crystal  space group  case  functional  result  experimental value
WC-type TaC  P-6m2, hexagonal  -  RPBE  density of electronic states g(E) within roughly 0.2 eV on either side of the Fermi level 0.807 states/eV per atom; average vF 3.743 10⁵ m/s  -
fluorite-type BaCl2 (1 1 1)  -  17.1 Å slab  PBE0@PBE  CBM depth below vacuum 1.16 eV  -
Al3GaO6  Cm, monoclinic  -  DFT (PBE)  atomic volume 10.0 A^3/atom  -
spinel CdIn2O4  Fd-3m, cubic  neutral H_{i}, 28-site supercell  DFT (PBE)  maximum change in position of a host atom 0.424 angstrom  -
FeB-type TiSi  Pnma  (010) surface, 7.3 Å film  PET-OMat-S (machine-learned potential)  surface energy per unit area 1.87 J m-2  -
BiSbTe3  P2_1/m, monoclinic  isolated sheet, 1L  HSEsol  theoretical direct band gap 1.374 eV  -
VAsBr  P3m1, trigonal  -  PBE+D3(BJ)  density of electronic states g(E) within roughly 0.2 eV on either side of the Fermi level 0.714 states/eV per atom; average vF 2.255 10⁵ m/s; near-EF spin polarization 20.61 %; maximum atom-resolved spin moment 0.671 Bohr magnetons  -
AlGa3O6  Cm  -  GFN1-xTB (tight binding)  atomic volume 11.1 A^3/atom  -
GeS  -  Cl substituting for S in a sheet, 1 in 16  MACE-MPA-0 (machine-learned potential)  substitution energy -0.10 eV  -
Ni3S4  I4_1/amd, tetragonal  Cu_{Ni} (4-fold site), 1/12 substitution  r2SCAN meta-GGA  density of electronic states g(E) within roughly 0.4 eV on either side of the Fermi level 0.584 states/eV per atom  -
Ga2Se2Te  R-3m, rhombohedral  isolated sheet, 3-layer-thick film  optB88-vdW  density of electronic states g(E) within roughly 0.2 eV on either side of the Fermi level 0.284 states/eV per atom  -
1T-TaS2  -  isolated sheet, 4-layer-thick film  PBE+D3(BJ)  WF 5.09 eV  TaS2 (P-3m1): work function 5.2 eV